First-principles data

When SiC (P63mc) is measured, the formation enthalpy is -65.2 kJ/mol (6H, 298 K). We ran LAK on moissanite-6H (SiC) (P63mc starting geometry) (remark: doubtful: it includes the strain energy of another functional's geometry) and found that its heat of formation is -0.30 eV per atom.

When orthorhombic Ti3ScN4 (Cmmm) is calculated with PBEsol, the mean atomic volume is 9.7 Å³/atom.

We ran PBEsol on YCuOS (Pmm2) (+2.4% biaxial strain in the (001) plane, other dimensions held) and found that its wavenumber of the lowest-lying optical phonon at the Brillouin zone centre (negative if imaginary) is 85.79 1/cm.

When trigonal Sc2Ge2Te5 (P3m1) (P3m1 ordering, 29% unlike pairs) is calculated with rev-vdW-DF2, the heat of formation is -0.67 eV per atom.

In the lab, unstrained Cu6Sn5 (C2/c) shows a volume of 17.78 Å³/atom (diffraction). We ran LDA on Cu6Sn5 (C2/c) (-3% biaxial strain in the (001) plane) and found that its mean atomic volume is 16.3 Å³/atom.

When monoclinic SnSi11 (Cm) (uniaxial strain ε = -0.75% along [001]) is calculated with PBE, the harmonic mean of the directional hole effective masses is 0.212 m₀, the E_strained − E_unstrained is 0.538 meV/atom and the uniaxial tensile stress (negative in compression) is -1.084 GPa.

When Ca2H2ClBr (P4mm) (-1% biaxial strain in the (001) plane) is calculated with PBE+D3(BJ) (remark: without LO-TO splitting), the highest phonon wavenumber at q = 0 (without LO–TO splitting) is 1044 1/cm.

When trigonal RuHf2N3 (P-3m1) is calculated with PBE, the mass density is 12.50 g/cm^3, the ⟨d_NN⟩ is 2.197 Å, the lattice constant a is 3.248 Å, the c-axis lattice parameter is 14.54 Å and the mean bond length between the Ru site and its 6 nearest neighbours is 2.166 Å.

When orthorhombic SnSi5 (Imm2) ((001)-plane biaxial strain: -3%, cell clamped out of plane) is calculated with PBEsol, the ⟨d_NN⟩ is 2.339 Å, the smallest first-neighbour distance of tin is 2.509 Å and the longest Sn bond length in the first coordination shell is 2.539 Å.

We ran Stillinger-Weber (force field) on trigonal ordered Cd0.5Hg0.5S0.5Se0.5 (P3m1) (uniaxial strain ε = -1.6% along [0001]) and found that its mean atomic volume is 26.2 Å³/atom.

When tetragonal ordered Hf0.5Zr0.5NbO4 (P-4m2) (biaxial ε_∥ = -1%, (001) plane) is calculated with PBE (remark: doubtful: the average over energy may be far from the value at the Fermi level itself, and can even change the other way), the N(E) within ~0.4 eV of E_F is 0.524 states/eV per atom.

When orthorhombic GeSnO3 (Amm2) is calculated with HSEsol, the theoretical smallest valence-to-conduction band gap at the same k-point is 3.459 eV.

When cubic AlNiCo2 (Fm-3m) (P = 6 GPa) is calculated with PBEsol, the lattice constant a is 5.534 Å, the mass density is 7.979 g/cm^3, the ⟨d_NN⟩ is 2.396 Å and the mean bond length between the Co site and its 8 nearest neighbours is 2.396 Å.

We ran rev-vdW-DF2 on monoclinic AlB3N4 (Pm) (uniaxial strain ε = -1% along [100]) and found that its m_e* is 0.63 m₀.

We ran PET-OMat-S (machine-learned potential) on hexagonal InAg2 (P6_3/mmc) and found that its mean atomic volume is 19.8 Å³/atom.

We ran PBE on monoclinic ordered CuMnAs0.5Sb0.5 (P2_1/m) (uniaxial strain ε = -1.5% along [100]) and found that its mean atomic volume is 16.0 Å³/atom.

We ran r²SCAN+rVV10 on PbSiC2 (P-6m2) and found that its G_VRH is 25.96 GPa, its Hill Young's modulus E_H is 69.32 GPa, its elastic constant C11 is 304.0 GPa, its elastic constant C12 is 186.5 GPa, its elastic constant C13 is 6.86 GPa and its elastic constant C33 is 26.62 GPa.

We ran r2SCAN on rhombohedral WTiCN (R3m) (P = 12 GPa) and found that its mean atomic volume is 9.7 Å³/atom.

We ran LDA on monoclinic VTaSi4 (P2) (biaxial ε_∥ = +2%, (001) plane) and found that its mean atomic volume is 13.6 Å³/atom.

When a sheet of SnSSe (+2.25% uniaxial strain in its plane, at right angles to a shortest lattice vector, other dimensions held) is calculated with rev-vdW-DF2, the EA is 5.67 eV.

When WMoP2I2 (Pmc21) is calculated with rev-vdW-DF2, the mean atomic volume is 22.1 Å³/atom.

We ran r2SCAN on a 2D slab of CrOCl and found that its harmonic mean of the directional hole effective masses is 0.893 m₀ and its max. atomic spin moment m_s is 2.446 Bohr magnetons.

We ran PBE on rhombohedral BiPb (R-3m) and found that its mean atomic volume is 32.1 Å³/atom.

When orthorhombic TiTaSi2 (Cmmm) is calculated with PBE, the mass density is 7.703 g/cm^3, the ⟨d_NN⟩ is 2.577 Å, the lattice constant a is 3.569 Å, the lattice constant b is 4.571 Å, the c-axis lattice parameter is 7.532 Å and the mean bond length between the Ta site and its 12 nearest neighbours is 2.840 Å.